IrCuAl2 (P4/mmm), -2% biaxial strain parallel to (100); PET-OMat-S (machine-learned potential); energy relative to the unstrained structure: 6.497 meV atom⁻¹; mean in-plane stress (negative in compression): -3.379 GPa
NiAgPt2 (R-3m); PBEsol (remark: doubtful); D(E) averaged from about 0.2 eV below to about 0.2 eV above EF: 1.152 states/eV per atom
zinc-blende CdS; PET-OMat-S (machine-learned potential); arithmetic mean of the Voigt and Reuss shear moduli: 18.35 GPa; E_VRH: 49.40 GPa; C11: 67.60 GPa; C12: 46.46 GPa; C44: 26.53 GPa; Poisson's ratio from the Hill-averaged bulk and shear moduli: 0.346; vs experimental value: CdS (P63mc): Young's modulus = 42 GPa, Poisson's ratio = 0.38; CdS (hexagonal, P63mc): shear modulus = 15 GPa (293 K, polycrystal average from single-crystal data)
Cu2InScO4 (P2/m); PBE+U; electron effective mass m*: 0.58 m_e
beta-Y2Si2O7; PBEsol; E_form: -3.31 eV atom⁻¹
BaPbZr2O6 (Pmm2); PBE+U (remark: doubtful); harmonic mean of the directional hole effective masses: 1.642 m_e
B2 RuSi, +1% biaxial strain parallel to (001); RPBE; energy relative to the unstrained structure: 3.985 meV atom⁻¹; mean in-plane stress (negative in compression): 5.035 GPa
ZrAgGe (I4/mmm), +0.5% uniaxial strain along [110]; PBEsol; average transverse strain: -0.088 %
rock-salt TiN (Fm-3m); PBEsol; D(E) averaged from about 0.2 eV below to about 0.2 eV above EF: 0.401 states/eV per atom; avg. Fermi velocity vF: 7.387 10⁵ m/s
SiGe (R-3m); LDA; atomic volume: 20.9 A^3/atom
V2AlO4 (I41/amd), -1% biaxial strain in the (001) plane; PBE; largest local magnetic moment (spin contribution): 1.621 μ_B; energy relative to the unstrained structure: 2.248 meV atom⁻¹; mean in-plane stress (negative in compression): -3.606 GPa
Ge3Sn3N8 (Pm); PET-OMat-S (machine-learned potential); atomic volume: 14.9 A^3/atom
MnSn2 (I4/mcm); revTPSS; atomic volume: 18.8 A^3/atom; vs experimental value: volume = 20.13 Å³/atom (diffraction)
bcc Ru; PBEsol; volumetric mass density: 12.21 g/cc; mean NN distance: 2.614 angstrom; length of lattice vector a: 3.018 angstrom; ⟨d⟩ from the Ru site to its 8 NNs: 2.614 angstrom; vs experimental value: Ru (hexagonal, P63/mmc): density = 12.1 g/cm³ (293 K)
α-Ga2O3 (R-3c); r²SCAN (remark: doubtful: it includes the strain energy of another functional's geometry); E_form: -2.07 eV atom⁻¹; vs experimental value: Ga2O3 (monoclinic, C2/m): formation enthalpy = -1089.1 kJ/mol (298 K)
SiGe3 (P-6m2); MACE-MPA-0 (machine-learned potential); atomic volume: 22.7 A^3/atom